B2O3 in C2/c; evGW0 from r2SCAN; smallest direct gap from eigenvalue self-consistent GW0: 9.97 eV
orthorhombic Mg2ZnO3 in No. 71; evGW0 from r2SCAN; smallest direct gap from eigenvalue self-consistent GW0: 6.69 eV
cubic NaLi2Sb in No. 225; evGW0 from r2SCAN; smallest direct gap from eigenvalue self-consistent GW0: 3.09 eV
LiAlTe2 in I-42d; evGW0 from r2SCAN; smallest direct gap from eigenvalue self-consistent GW0: 3.87 eV
tetragonal LiAlSi2As4 in No. 82; evGW0 from r2SCAN; smallest direct gap from eigenvalue self-consistent GW0: 2.10 eV
trigonal SrCa2Al6C6 in No. 164; evGW0 from r2SCAN; smallest direct gap from eigenvalue self-consistent GW0: 2.21 eV
triclinic AgGa6Br6Cl5 in No. 1; evGW0 from r2SCAN; smallest direct gap from eigenvalue self-consistent GW0: 3.05 eV
orthorhombic As4SeS2 in No. 62; evGW0 from r2SCAN; smallest direct gap from eigenvalue self-consistent GW0: 3.26 eV
orthorhombic InAl4N5 in No. 36; evGW0 from r2SCAN; smallest direct gap from eigenvalue self-consistent GW0: 4.87 eV [measured: Al0.8In0.2N (alloy, P63mc): band gap = 4.24 eV (film, along c, 300 K, spectroscopic ellipsometry)]
hexagonal Ca2SeS in No. 194; evGW0 from r2SCAN; smallest direct gap from eigenvalue self-consistent GW0: 5.24 eV
tetragonal Rb4Mg3Cl10 in No. 139; evGW0 from r2SCAN; smallest direct gap from eigenvalue self-consistent GW0: 8.78 eV
Mg2SeS in R-3m; evGW0 from r2SCAN; smallest direct gap from eigenvalue self-consistent GW0: 4.76 eV
monoclinic CaGaSiN3 in No. 9; evGW0 from r2SCAN; smallest direct gap from eigenvalue self-consistent GW0: 5.58 eV
rhombohedral Sn7Ge9O24 in No. 146; evGW0 from r2SCAN; smallest direct gap from eigenvalue self-consistent GW0: 4.99 eV
NaInS2 in R-3m; evGW0 from r2SCAN; smallest direct gap from eigenvalue self-consistent GW0: 3.79 eV
tetragonal MgZnTe2 in No. 122; evGW0 from r2SCAN; smallest direct gap from eigenvalue self-consistent GW0: 3.62 eV